{"formula": "hexagonal ordered Mg0.5Zn0.5O", "sg": "P-6m2", "case": "[0001] axis strained uniaxially by +1.6%", "xc": "HSE06@PBE", "calculated lowest direct band-gap energy E_dir [eV]": 3.801, "expt.": "Mg0.5Zn0.5O (alloy, P63mc): band gap = 4.5 eV (film)"}